{"formula": "KAsF6", "sg": "R-3", "case": "+1.5% uniaxial strain along [0001]", "xc": "GGA-PBEsol", "volume [Å³/atom]": 14.7, "experiment": "unstrained KAsF6 (R-3): volume 14.17 Å³/atom (291 K, diffraction)"}
{"formula": "Cu3Ag", "sg": "P-6m2, hexagonal", "xc": "WC", "lowest optical phonon at the zone centre (negative if imaginary) [cm⁻¹]": 62.28}
{"formula": "KNa2As", "sg": "R3m, rhombohedral", "case": "keeping the KNa2P lattice", "xc": "WC", "density of states within about 0.2 eV of the Fermi level [states/eV per atom]": 0.147}
{"formula": "Y4GePTe2", "sg": "P2/m", "xc": "HSE", "calculated band gap [eV]": 0.00}
{"formula": "SnCSi6", "sg": "P-42m, tetragonal", "xc": "HSE", "formation energy [eV/atom]": 0.33}
{"formula": "WP2", "sg": "C2/m", "case": "+1.5% biaxial strain in the (100) plane", "xc": "GGA-PBEsol", "density of states within about 0.2 eV of the Fermi level [states/eV per atom]": 0.279, "energy relative to the unstrained cell [meV/atom]": 7.886, "mean in-plane stress, positive in tension [GPa]": 5.755}
{"formula": "Al2B4As3P3", "sg": "Cm, monoclinic", "xc": "PET-OMat-S (machine-learned potential)", "volume [Å³/atom]": 15.6}
{"formula": "ordered YIn0.5Al0.5S3", "sg": "R3, rhombohedral", "xc": "GGA-PBEsol", "formation energy [eV/atom]": -1.43}
{"formula": "AgSn", "sg": "Cmcm, orthorhombic", "xc": "HSE", "volume [Å³/atom]": 22.2}
{"formula": "RhZnSn", "sg": "F-43m", "xc": "SCAN+rVV10", "density of states within about 0.2 eV of the Fermi level [states/eV per atom]": 0.475, "mean Fermi velocity [10⁵ m/s]": 8.799}
{"formula": "HfZrTiSe6", "sg": "P312, trigonal", "case": "P = 1 GPa", "xc": "vdW-DF-cx", "volume [Å³/atom]": 22.6}
{"formula": "Zr2Pt2Se7Te", "sg": "P3m1", "xc": "DFT-LDA", "remark": "doubtful: it includes the strain energy of another functional's geometry", "formation energy [eV/atom]": -0.84}
{"formula": "HfAg2", "sg": "P4/nmm", "case": "at 2.5 GPa", "xc": "HSE", "volume [Å³/atom]": 18.9}
{"formula": "K2VI3F", "sg": "Immm, orthorhombic", "xc": "MS1", "magnetic moment [μB/atom]": 0.43}
{"formula": "HfNi6Sn", "sg": "P-6m2, hexagonal", "xc": "SCAN+rVV10", "formation energy [eV/atom]": -0.29}
{"formula": "Mo2PtNi", "sg": "Pmmm, orthorhombic", "xc": "DFT-LDA", "volume [Å³/atom]": 13.7}
{"formula": "K2Y2Se3S", "sg": "Cm", "xc": "r²SCAN", "volume [Å³/atom]": 28.7}
{"formula": "chromium monocarbide", "sg": "Fm-3m, cubic", "case": "under biaxial strain of -0.8% in the (110) plane", "xc": "DFT-LDA", "magnetic moment [μB/atom]": 0.00}
{"formula": "Mg5Y3", "sg": "I4/mmm, tetragonal", "xc": "MS2", "density of states within about 0.2 eV of the Fermi level [states/eV per atom]": 0.731}
{"formula": "LiRuCl6", "sg": "R-3, rhombohedral", "xc": "r²SCAN", "remark": "not the ground state; doubtful", "electron effective mass [m_e]": 0.97}
{"formula": "Ca2Pd2In", "sg": "Immm, orthorhombic", "xc": "GGA-PBEsol", "lowest optical phonon at the zone centre (negative if imaginary) [cm⁻¹]": 72.49, "electron-phonon coupling constant λ": 0.279, "electrons' mean free path at 300 K [nm]": 10.70}
{"formula": "Al3N2Sb", "sg": "P3m1, trigonal", "xc": "r²SCAN", "density [g/cm³]": 4.061, "mean distance to the nearest neighbour [Å]": 2.035, "lattice constant a [Å]": 3.099, "lattice constant c [Å]": 22.69, "mean distance from the Sb site to its 4 nearest neighbours [Å]": 3.009}
{"formula": "KLiZnO2", "sg": "P3m1, trigonal", "xc": "GGA-PBEsol", "formation energy [eV/atom]": -1.56}
{"formula": "MgCdZnS3", "sg": "R3m, rhombohedral", "xc": "mBEEF", "hole mass (harmonic mean over directions) [m_e]": 0.603}
{"formula": "ZrAl2Si", "sg": "I4/mmm, tetragonal", "xc": "DFT-LDA", "resistivity times mean free path, ρλ (in the basal plane) [10⁻¹⁶ Ω m²]": 13.81, "resistivity times mean free path, ρλ (along c) [10⁻¹⁶ Ω m²]": 10.36}
{"formula": "B3N2Sb", "sg": "P3m1, trigonal", "xc": "GGA-PBEsol", "remark": "without LO-TO splitting", "highest zone-center phonon [cm-1]": 1035}
{"formula": "HfMnPt2", "sg": "I4/mmm", "xc": "HSE", "calculated band gap [eV]": 0.00}
{"formula": "TiVGe2Si2", "sg": "C2, monoclinic", "xc": "GGA-PBEsol", "formation energy [eV/atom]": -0.47}
{"formula": "orthorhombic BaF2", "sg": "Pnma", "xc": "optB88-vdW", "calculated smallest direct gap [eV]": 7.066, "experiment": "BaF2 (fluorite, Fm-3m): smallest direct gap 11.0 eV (single crystal, Γ15-Γ1 interband transition, above exciton peak, reflection spectra)"}
{"formula": "Mg3Hf2TiIr3Ga3", "sg": "Imm2", "xc": "GGA-PBEsol", "shear modulus (Hill average) [GPa]": 56.08, "Young's modulus (Hill average) [GPa]": 150.3, "highest zone-centre vibration of the computed cell [cm⁻¹]": 357.6, "energy of mixing from MgTiIrGa and MgHfIrGa in the F-43m structure [meV/atom]": -0.368, "Poisson's ratio (Hill average)": 0.340, "longitudinal speed of sound in a polycrystal [km/s]": 4.541}
{"formula": "ScHfSn", "sg": "P4/nmm", "xc": "PET-OMat-S (machine-learned potential)", "lowest optical phonon at the zone centre (negative if imaginary) [cm⁻¹]": 84.49}
{"formula": "Cs2Na2OAt2", "sg": "I4/mmm, tetragonal", "xc": "HSE", "formation energy [eV/atom]": -1.38}